CoCu2Al3 (Fmm2), 10 GPa by PBEsol -> average volume per atom 12.4 Å3/atom
SiC (silicon carbide) (P-6m2), ε_biax = +2.4% in the (0001) plane by r2SCAN+rVV10 (remark: without LO-TO splitting) -> top zone-centre optical mode 934 cm-1; vs experimental value: unstrained SiC (3-layer polytype, F-43m): highest zone-centre phonon = 795 cm⁻¹ (Raman)